First-principles data

In experiments on GaP (F-43m), the band gap is 2.25 eV (p-type). When 3C-GaP is calculated with PBE0@PBE, the theoretical electronic band gap is 2.9 eV. We ran GW (G₀W₀@PBEsol) on LaKTe<sub>2</sub> (No. 166) and found that its theoretical electronic band gap is 2.5 eV. Measurements on TaKO3 (Pm-3m) find a band gap of 3.6 eV (n-type). When TaKO<sub>3</sub> (No. 221) is calculated with PBE0@PBE, the theoretical electronic band gap is 4.6 eV. Experiment gives RuSi (P213) a band gap of 0.26 eV (electrical transport). We ran GW (G₀W₀@PBE) on FeSi-type RuSi (remark: doubtful: the step to a band edge, which was taken from another method's bands, may not hold here) and found that its theoretical electronic band gap is 0.3 eV. When BP (F-43m) is measured, the band gap is 2.0 eV (298 K). When zinc-blende BP (No. 216) is calculated with PBE+D3(BJ), the theoretical electronic band gap is 1.3 eV. When Al<sub>2</sub>Nb<sub>4</sub>CN (No. 164) is calculated with WC, the theoretical electronic band gap is 0.0 eV. In the lab, unstrained VB2 (P6/mmm) shows a band gap of 0 eV (a metal, no gap). When AlB2-type VB2 (P6/mmm) (+4.5% shear strain between [0001] and [11-20]) is calculated with PBE, the theoretical electronic band gap is 0.0 eV. Experimentally, BeTe (F-43m) has a band gap of 2.8 eV (indirect). When zinc-blende BeTe is calculated with GW (G₀W₀@PBE), the theoretical electronic band gap is 2.7 eV. Measurements on BaAu2S2 (I41/amd) find a band gap of 2.49 eV. When BaAu2S2 (I4/mmm) is calculated with LDA, the theoretical electronic band gap is 0.0 eV. When LiNCO (R3m) is calculated with HSE06@PBE, the theoretical electronic band gap is 6.3 eV. When Al<sub>2</sub>ScN<sub>3</sub> (No. 119) (under uniaxial strain of -0.5% in the [110] direction) is calculated with PBEsol, the theoretical electronic band gap is 2.3 eV. We ran PBE0 on ZnKSb (No. 187) ((0001) biaxial strain, ε = +4.5%) and found that its theoretical electronic band gap is 1.4 eV. Experimentally, ZnTe (F-43m) has a band gap of 2.28 eV (cubic, 300 K, direct). When cubic ZnTe is calculated with HSE06+D3(BJ), the theoretical electronic band gap is 2.3 eV. Experiment gives unstrained LaScO3 (Pnma) a band gap of 6.0 eV (onset of optical conductivity). We ran PBEsol on LaScO3 (P-6m2) (on the lattice of LaYO3) and found that its theoretical electronic band gap is 1.5 eV. When rock-salt HfC (at a pressure of 4 GPa) is calculated with PBE+SOC, the theoretical electronic band gap is 0.0 eV. Experimentally, unstrained Cd (P63/mmc) has a band gap of 0 eV (a metal, no gap). When hcp Cd (+1.6% uniaxial deformation along [0001], cell otherwise fixed) is calculated with PBE, the theoretical electronic band gap is 0.0 eV.